Q: What does GGA-PBE give for SnSiO4 (space group C2221)?
A: The hole mass (harmonic mean over directions) is 4.043 m_e, the shear modulus (Hill average) is 17.27 GPa and the Young's modulus (Hill average) is 35.92 GPa.

As measured, WS2 (single layer, P63/mmc) has a hole mass of 0.4 m_e (monolayer, film, 110 K, ARPES).
Task: estimate the LDA (VWN) result for rhombohedral WS2.
Answer: hole mass (harmonic mean over directions) 0.620 m_e

Task: estimate the PBEsol+D3(BJ) result for a two-dimensional structure of monoclinic Bi2Sb4Se3Te6 (space group No. 12) (2 layers).
Answer: hole mass (harmonic mean over directions) 0.246 m_e

Q: What does PBEsol+D3 give for rhombohedral BiAgPCl (space group No. 160)?
A: The hole mass (harmonic mean over directions) is 0.422 m_e, the shear modulus (Hill average) is 17.08 GPa, the Young's modulus (Hill average) is 47.08 GPa, the elastic constant C11 is 98.12 GPa and the elastic constant C12 is 46.81 GPa.

Q: What does GGA-PBEsol give for Ca2Ti2MnO8 (space group C2/m)?
A: The hole mass (harmonic mean over directions) is 3.086 m_e, the shear modulus (Hill average) is 57.02 GPa, the Young's modulus (Hill average) is 150.3 GPa, the highest zone-centre vibration of the computed cell is 674.1 cm⁻¹, the largest spin moment on one atom is 2.390 μB and the energy of mixing from Ca2Mn3O8 and Ca2Ti3O8 in the C2/m structure is -5.649 meV/atom.

Experimentally, MoS2 (2H, P63/mmc) has a hole mass of 0.8 m_e (in the basal plane, 20 K, ARPES).
Task: estimate the PBE+D2 result for 3R-MoS2 (space group No. 160).
Answer: hole mass (harmonic mean over directions) 0.679 m_e

Q: What does GGA-PBE give for trigonal AlInScN3 (space group No. 156)?
A: The hole mass (harmonic mean over directions) is 0.698 m_e.

Task: estimate the DFT-LDA result for orthorhombic Al2PAs (space group No. 31) (remark: doubtful).
Answer: hole mass (harmonic mean over directions) 0.450 m_e

Measurements on Al2BeO4 (Pnma) find a shear modulus of 160 GPa (single crystal, aggregate average of measured single-crystal elastic constants), a Young's modulus of 446 GPa and a Poisson's ratio of 0.3. Measurements on Al2BeO4 (olivine, Pnma) find a longitudinal speed of sound of 11.011 km/s (298 K, Hill average from single-crystal constants, ultrasonic pulse).
Q: What does GGA-PBE give for monoclinic Al2BeO4 (space group No. 11)?
A: The hole mass (harmonic mean over directions) is 2.366 m_e, the shear modulus (Hill average) is 65.75 GPa, the Young's modulus (Hill average) is 173.0 GPa, the highest zone-centre vibration of the computed cell is 890.4 cm⁻¹, the Poisson's ratio (Hill average) is 0.316 and the longitudinal speed of sound in a polycrystal is 9.260 km/s.

Q: What does GGA-PBE give for rhombohedral GaScO3 (space group No. 155) (remark: doubtful)?
A: The hole mass (harmonic mean over directions) is 1.435 m_e.

Task: estimate the GGA-PBE result for Zn2GeSiN4 (space group Pc).
Answer: hole mass (harmonic mean over directions) 1.099 m_e

Task: estimate the GGA-PBEsol result for monoclinic Li4H8O4Br3Cl (space group No. 6) (remark: doubtful).
Answer: hole mass (harmonic mean over directions) 0.996 m_e

Q: What does r2SCAN meta-GGA give for tetragonal PdNa2I2Br4 (space group No. 139) (remark: doubtful)?
A: The hole mass (harmonic mean over directions) is 0.909 m_e.

Q: What does PW91 give for Na6O2BrCl (space group Fm-3m)?
A: The hole mass (harmonic mean over directions) is 1.638 m_e.

Task: estimate the PBE+D3(BJ) result for a two-dimensional structure of orthorhombic Sb2Se3 (space group No. 62) (2 layers).
Answer: hole mass (harmonic mean over directions) 0.794 m_e

Task: estimate the GGA-PBE result for triclinic Al2GaInSc8N12 (space group No. 2).
Answer: hole mass (harmonic mean over directions) 0.693 m_e, shear modulus (Hill average) 126.3 GPa, Young's modulus (Hill average) 313.2 GPa, highest zone-centre vibration of the computed cell 685.2 cm⁻¹, energy of mixing from Sc4InAlN6 and Sc4GaAlN6 in the C2/m structure 5.025 meV/atom and Poisson's ratio (Hill average) 0.240

Task: estimate the PBE+D3(BJ) result for a two-dimensional structure of monoclinic NbSeSBr2 (space group No. 12) (2 layers) (remark: doubtful).
Answer: hole mass (harmonic mean over directions) 4.049 m_e

Task: estimate the DFT-LDA result for tetragonal Ti2PbMgO6 (space group No. 107).
Answer: hole mass (harmonic mean over directions) 0.721 m_e

Q: What does PBE+D3(BJ) give for a two-dimensional structure of poitevinite (H2CuSO5) (2 layers)?
A: The hole mass (harmonic mean over directions) is 2.389 m_e and the largest spin moment on one atom is 0.623 μB.

Task: estimate the GGA-PBE result for monoclinic GeHf2N4 (space group No. 11) (remark: doubtful).
Answer: hole mass (harmonic mean over directions) 1.347 m_e

Q: What does GGA-PBEsol give for a two-dimensional structure of Al4Te2SeS?
A: The hole mass (harmonic mean over directions) is 0.212 m_e.

Task: estimate the PBE+D3(BJ) result for a two-dimensional structure of monoclinic Sn5MgO6 (space group No. 6) (2 layers).
Answer: hole mass (harmonic mean over directions) 1.718 m_e

Q: What does GGA-PBE give for Na3OCl (space group Pm-3m)?
A: The hole mass (harmonic mean over directions) is 1.703 m_e.

Q: What does GGA-PBEsol give for monoclinic W4InAlCu2O16 (space group No. 5)?
A: The hole mass (harmonic mean over directions) is 2.241 m_e and the energy of mixing from CuInW2O8 and CuAlW2O8 in the C2/c structure is 14.11 meV/atom.